Simulation summary

Task: estimate the PBEsol result for In2Ga2PSb3 (P3m1, no. 156) ((0001) plane strained biaxially by -2.4%).
Answer: computed band gap Eg 0.00 eV

Task: estimate the BEEF-vdW result for SbRuO3 (Pm-3m, no. 221) (remark: doubtful).
Answer: R(589 nm) 51.73 %, index of refraction at 589 nm 1.528 and optical extinction coefficient at a wavelength of 589 nm 2.504

Q: What does PBEsol+DMFT give for FeCo2Al3 (I4/mmm)?
A: The maximum dynamically screened moment of a d shell in the paramagnetic state is 0.292 Bohr magnetons, the instantaneous d-shell moment (maximum over sites) is 1.616 Bohr magnetons and the quasiparticle mass renormalization is 1.405.

Task: estimate the r²SCAN result for Hg2Mg4S2Te3Se (Cm, no. 8).
Answer: mean atomic volume 29.3 A^3/atom

Q: What does LAK give for Sn5SiC4 (Cm, no. 8)?
A: The computed band gap Eg is 0.00 eV.

Task: estimate the PET-MAD-S 1.6 (machine-learned potential) result for Hf4TeSe3 (Cc, no. 9) (ordered Cc structure with 50% unlike-atom pairs).
Answer: polycrystalline transverse sound velocity 2.269 km s⁻¹ and Debye characteristic temperature from elastic data 275.9 K

Task: estimate the LDA result for Ba2YLuAu2Te6 (C2/m, no. 12) (remark: doubtful: it includes the strain energy of another functional's geometry).
Answer: formation energy from the elements -1.23 eV atom⁻¹

Q: What does HSE06 give for CmS2 (P21/m, no. 11) ([001] axis strained uniaxially by -0.8%)?
A: The maximum atom-resolved spin moment is 6.768 Bohr magnetons.

Q: What does RPA@r2SCAN give for Zn4N (Pm-3m, no. 221) (remark: doubtful: it includes the strain energy of another functional's geometry)?
A: The formation energy from the elements is 0.36 eV atom⁻¹.

Q: What does HSE06 give for UAsTe (P4/nmm, no. 129)?
A: The mean atomic volume is 25.3 A^3/atom.
Experiment gives it a volume of 25.36 Å³/atom (diffraction).

Q: What does HSE06 give for BeZnPb2As4 (I-42m)?
A: The density of states within about 0.2 eV of the Fermi energy is 0.025 states/eV per atom.

Q: What does PBEsol give for Li2MgY3S6 (C2/m, no. 12)?
A: The density of states within about 0.4 eV of the Fermi energy is 0.219 states/eV per atom.